[GFN1-xTB (tight binding)] GeSi3C4 [No. 156], -0.75% biaxial strain in the (0001) plane: volume = 11.4 Å3/atom
[GFN1-xTB (tight binding)] GeSi5N8 [No. 82], at 12 GPa: volume = 10.1 Å3/atom
[PET-MAD-S 1.6+D3(BJ) (machine-learned potential)] SnSi2CGe2 [P3m1]: volume = 19.2 Å3/atom
[PBE] L10 NiFe: volume = 11.3 Å3/atom [lab value: volume 11.49 Å³/atom (diffraction)]
[PBEsol] TiHfSr2O6 [No. 25]: volume = 12.9 Å3/atom
[PET-OMAD-S (machine-learned potential)] WSn3O8 [Pmmm]: volume = 12.1 Å3/atom
[LDA] Zn3S2Se [No. 156]: volume = 20.0 Å3/atom
[PBEsol] nitratine (NaNO3) [No. 167], +1.5% biaxial strain in the (0001) plane: volume = 12.6 Å3/atom [lab value: unstrained NaNO3 (R-3c): volume 12.28 Å³/atom (diffraction)]
[r²SCAN] vacancy-ordered double perovskite PtCs2Br6 [No. 225]: volume = 35.0 Å3/atom
[r²SCAN] Nb2CaSrO6 [No. 225]: volume = 13.0 Å3/atom
[PBEsol] Ag5AsBr2 [No. 166]: volume = 22.2 Å3/atom
[rVV10] Sn4C9Si3 [No. 156], at 6 GPa: volume = 12.5 Å3/atom
[r²SCAN] CoB [No. 63], +2.4% uniaxial strain along [100]: volume = 7.7 Å3/atom [lab value: unstrained CoB (Pnma): volume 7.86 Å³/atom (diffraction)]
[PET-OMat-S (machine-learned potential)] ZnCdSn2O4 [No. 8]: volume = 18.6 Å3/atom
[PET-MAD-S 1.6 (machine-learned potential)] Nb2CN [R-3m], -0.8% uniaxial strain along [0001]: volume = 11.2 Å3/atom
[PET-OMat-S (machine-learned potential)] PtLi2P2O7 [No. 74]: volume = 13.0 Å3/atom